Simulation summary

1. ordered In1.5Al0.5O3 [R3, no. 146], ε_biax = -1.2% in the (0001) plane: GGA-PBE (remark: doubtful) harmonic mean of the directional hole effective masses 1.601 m_0
2. KAsO2 [R-3m]: GGA-PBEsol mean atomic volume 14.1 Å3/atom [measured: KAsO2 (Pbcm): volume 18.03 Å³/atom (diffraction)]
3. Hf3SiO8 [Immm, no. 71], ε_biax = -0.75% in the (100) plane: PET-OMat-S (machine-learned potential) total energy per atom referenced to zero strain 1.518 meV atom⁻¹, average in-plane stress (σxx + σyy)/2 (tensile > 0) -2.887 GPa
4. AgCuCoSn [F-43m, no. 216]: GGA-PBEsol mean atomic volume 14.6 Å3/atom
5. T2-MgAl2C2 [P-3m1, no. 164], ε_biax = -2.4% in the (11-20) plane: HSE theoretical min. direct gap 3.699 eV
6. LiIr6P4 [P-6m2, no. 187]: DFT-LDA formation energy -0.48 eV atom⁻¹
7. CrFeRh4Ge2 [R-3m]: PET-OMat-S (machine-learned potential) elastic stiffness coefficient c11 217.7 GPa, elastic stiffness coefficient c12 176.3 GPa, elastic stiffness coefficient c13 127.9 GPa, elastic stiffness coefficient c33 255.0 GPa, elastic stiffness coefficient c44 -5.68 GPa
8. ordered Al0.5Ga0.5As [P-4m2, no. 115], ε_biax = -1.6% in the (001) plane: GGA-PBEsol total energy per atom referenced to zero strain 4.318 meV atom⁻¹, average in-plane stress (σxx + σyy)/2 (tensile > 0) -1.879 GPa
9. beta-H2CoO2: HSEsol maximum atom-resolved spin moment 2.718 μB
10. AgGaBr4, sheet: HSE theoretical min. direct gap 2.686 eV
11. Zr2Ti2CoPt [C2/m, no. 12], ε_biax = -2% in the (100) plane: GGA-PBEsol mean atomic volume 16.2 Å3/atom
12. Au3CuSn4 [P-3m1, no. 164]: revPBE mean atomic volume 23.6 Å3/atom
13. MoTa2 [P-3m1, no. 164], fixed NbTa2 cell: GGA-PBE wavenumber of the lowest-lying optical phonon at the Brillouin zone centre (negative if imaginary) 112.7 1/cm
14. InGaNAs [Pm], -0.5% biaxial strain in the (001) plane: GGA-PBE maximum distance from In to its first-shell neighbors 2.472 Å, lattice strain Δd/d0 of the (001) planes 0.288 %
15. TiVO4 [Pc, no. 7], +0.5% uniaxial deformation along [001]: MACE-MPA-0 (machine-learned potential) mean atomic volume 10.6 Å3/atom
16. CaCNSb [R3m, no. 160], P = 1.5 GPa: GGA-PBEsol volume change -4.912 %
17. Ga4Sb3Bi [Pmm2, no. 25]: GGA-PBEsol theoretical Eg 0.00 eV
18. ordered Co3As0.5P0.5 [C2, no. 5]: GGA-PBEsol unit cell dimension a 12.45 Å, lattice parameter b 4.380 Å, unit-cell edge length c 8.774 Å, ρ 8.777 g/cm³, ⟨dNN⟩ 2.230 Å, β angle of the conventional unit cell 133.4 degrees
19. Nd2Fe13Co4B2 [C2/m, no. 12]: GGA-PBE formation energy -0.03 eV atom⁻¹
20. MgO (magnesium monoxide), P = 9 GPa: PBE0@PBE theoretical Eg 7.86 eV [measured: MgO (rock salt, Fm-3m) at ambient pressure: band gap 7.7 eV]
21. tetragonal Nb4N3, ε_biax = +2% in the (001) plane: GGA-PBEsol lattice strain Δd/d0 of the (001) planes -0.830 %
22. TiSi3O8 [R3m]: DFT-LDA (remark: doubtful: it includes the strain energy of another functional's geometry) formation energy -2.99 eV atom⁻¹
23. NaAgB2 [P-6m2, no. 187], P = 6 GPa: PET-OMat-S (machine-learned potential) mean atomic volume 12.7 Å3/atom
24. Li2ScTaRh4 [R-3m, no. 166]: GGA-PBE D(E) averaged from about 0.2 eV below to about 0.2 eV above EF 0.459 states/eV per atom